Computed values

PBEsol run on orthorhombic Ni2Si, (100) surface plane, 9.8 Å thick finished: surface energy = 2.12 J/m²
WC run on double perovskite Ba2ScNbO6 (Fm-3m), La substituting for Ba, 1 in 6 (remark: doubtful: it includes the strain energy of another functional's geometry) finished: ΔE_sub = 0.22 eV
PET-OMat-S+D3(BJ) (machine-learned potential) run on ZnHg2S2Se (P3m1), neutral Hg_{Zn}, 24-atom simulation cell, with respect to the elemental phases finished: defect formation enthalpy ΔHf = 0.97 eV
BLYP run on Cu2TlTe2 (copper thallium telluride) (I4/mmm), neutral V_{Tl}, 25-site supercell finished: N(E) within ~0.4 eV of EF = 0.383 states/eV per atom
r2SCAN run on InCl (Cmcm) (remark: doubtful) finished: lattice parameter b = 12.34 Å
r2SCAN run on intermetallic BaPt5 (P6/mmm), Ag_{Pt} (6-fold site), x_Ag = 6.67% (remark: doubtful: the average over energy may be far from the value at the Fermi level itself, and can even change the other way) finished: N(E) within ~0.4 eV of EF = 0.638 states/eV per atom
MACE-MPA-0 (machine-learned potential) run on InAlAsP (Pmm2), neutral P vacancy, 32-atom cell, from the pure elements finished: defect formation enthalpy ΔHf = 2.56 eV
PBEsol run on MoWTe3Se, 2D sheet finished: E_form = -0.27 eV/atom
PBE run on zinc blende AlN, (110) surface plane, 9.3 Å thick finished: ionization energy = 5.65 eV; vs experiment: AlN (P63mc): ionisation energy 9.5 eV (air-exposed epitaxial film, unchanged after sputter and anneal, synchrotron ARUPS)
optB86b-vdW run on hematite (Fe2O3), (0001) surface plane, 8.8 Å thick (remark: doubtful: the cells may be in different spin or electronic states, so their differences needn't come from the stated change) finished: net magnetic moment μ = 1.08 Bohr magnetons per atom
HSE06@PBE run on SrCdSbF (P4/nmm) finished: calculated direct gap Eg,dir = 1.363 eV
PBE run on ZrSnSe4 (P-3m1) finished: calculated highest occupied to lowest unoccupied eigenvalue gap = 0.130 eV
TASK run on Mg4AsBr3Cl2 (P-62m), Cu_{Mg} (next to 2 As and 3 Br), x_Cu = 25% (remark: doubtful) finished: calculated maximum gap around the Fermi energy = 2.786 eV
LDA run on Ga3InTeSe3 (P3m1), P_{Te}, ε_biaxial = -0.75%, strain plane (0001) in the ordered-cell basis, doping level 1/4 finished: calculated highest occupied to lowest unoccupied eigenvalue gap = 0.000 eV
PBEsol run on intermetallic Hf2MnCo (P4/mmm), (110) surface plane, 8.8 Å thick (remark: doubtful) finished: WF = 4.34 eV
PBEsol run on HfTiC (hafnium titanium carbide) (R3m) finished: N(E) within ~0.2 eV of EF = 0.575 states/eV per atom, average vF = 3.266 10⁵ m/s
LAK run on intermetallic Au3Mg2 (P-3m1), Pb_{Mg}, x_Pb = 25% finished: N(E) within ~0.4 eV of EF = 0.342 states/eV per atom
PBEsol run on Ba2CaReS6 (I4/m) finished: V/N = 24.0 Å³ per atom
HSE06@PBE run on orthorhombic MgGeN2 (Pna21), C substituting for N (site 2 of 2), 12.5% C finished: calculated maximum gap around the Fermi energy = 1.961 eV, calculated highest occupied to lowest unoccupied eigenvalue gap = 1.621 eV, M_tot per cell = 1 μB, maximum local spin moment = 0.222 μB; vs experiment: MgGeN2 (Pna21): band gap 4.28 eV (film, optical transmittance)
PET-OMAD-S (machine-learned potential) run on θ-Ga2Cu (P4/mmm), neutral Ga_{i}, 24-atom host supercell, Ga-rich regime finished: defect formation enthalpy ΔHf = 1.69 eV
PBE run on Zr3Si2 (P4/mbm), (100) surface, 10.7 Å film finished: WF = 3.54 eV
HSE06@PBE run on beta-PtI2, (001) surface plane, 6.7 Å thick finished: ionization energy = 6.07 eV
PET-OMAD-S+D3(BJ) (machine-learned potential) run on 1T-HfS2 (P-3m1) finished: V/N = 20.3 Å³ per atom
PBE+D3(BJ) run on TaWSe4 (tantalum tungsten selenide) (C2/m), 2D sheet, 2 ML finished: average nearest-neighbor distance = 2.552 Å, geometric thickness (center to center of the outermost atoms) = 9.738 Å, mean spacing of neighbouring layers = 6.330 Å